Calculated properties

Cs3Cr2Cl9 [R3m]
functional: r2SCAN+U
cell volume per atom: 29.5 Å3/atom
experiment: Cs3Cr2Cl9 (P63/mmc): volume 28.85 Å³/atom (diffraction)

TlCdCl3 [Pnma]
functional: r2SCAN+rVV10
cell volume per atom: 25.7 Å3/atom
experiment: volume 26.44 Å³/atom (diffraction)

MoAgCs₂F₆ [Fm3̄m, No. 225]
functional: r2SCAN+U
cell volume per atom: 18.3 Å3/atom

LaCeIr4 [F-43m]
functional: DFT (r2SCAN)
cell volume per atom: 18.7 Å3/atom

SnGe₂Si [I4̄2d, No. 122]
functional: DFT (r2SCAN)
cell volume per atom: 24.6 Å3/atom

Sn₃BeZr₅ [P6₃/mcm, No. 193]
functional: DFT (PBEsol)
cell volume per atom: 20.2 Å3/atom

Ta₄TiSiC₄ [P6₃mc, No. 186]
functional: DFT (PBE)
cell volume per atom: 12.1 Å3/atom

ReF₄ [Fdd2, No. 43]
functional: r2SCAN+rVV10
cell volume per atom: 13.0 Å3/atom